First-principles data

PBEsol gives Al4Co5Fe [P4/mmm, #123] (at 10 GPa) a net magnetic moment of 0.5 μB/atom.

LDA gives CuIn4O7 [C2/m, #12] a density of states within about 0.4 eV of the Fermi level of 0.096 states/eV per atom.

GAM gives YBaSb [I4/mmm, #139] a density of states within about 0.2 eV of the Fermi level of 1.419 states/eV per atom.

PET-MAD-S 1.6 (machine-learned potential) gives TaAuLi2Se2S2 [Fmm2, #42] a shear modulus (Hill average) of 11.25 GPa, a Young's modulus (Hill average) of 30.51 GPa, a Poisson's ratio (Hill average) of 0.356, a longitudinal speed of sound in a polycrystal of 3.044 km/s, a transverse speed of sound in a polycrystal of 1.439 km/s and an elastic Debye temperature of 168.4 K.

HSE06 gives ZrB2C [R-3m] (on the lattice of UB2C) a calculated band gap of 0.0 eV.

r²SCAN+rVV10 gives PbCO3 [Pmmn] a volume of 12 Å³/atom. Experimentally, PbCO3 (Pnma) has a volume of 13.50 Å³/atom (diffraction).

PET-OMAD-S (machine-learned potential) gives Zr4Te5S [C2/m, #12] a lowest optical phonon at the zone centre (negative if imaginary) of 55.52 cm⁻¹.

HSE06+D3 gives C4H3FeO4P [Cc, #9] a volume of 14 Å³/atom. Experiment gives C4H3FeO4P (Cc) a volume of 14.06 Å³/atom (123 K, diffraction).

r²SCAN predicts that LaSF [P4/nmm] has a median energy of the optical transitions of 6.802 eV.

WC gives AgMn3Ti8 [P4/mmm, #123] a volume of 15 Å³/atom.

PET-OMat-S+D3(BJ) (machine-learned potential) predicts that B2GaAl2N5 [I-4m2] has a bulk modulus of 244 GPa.

GW (G₀W₀@r²SCAN) predicts that Ag3KRb2Sb2 [R-3m, #166] (-2% biaxial strain in the (10-10) plane) has a calculated band gap of 1.9 eV.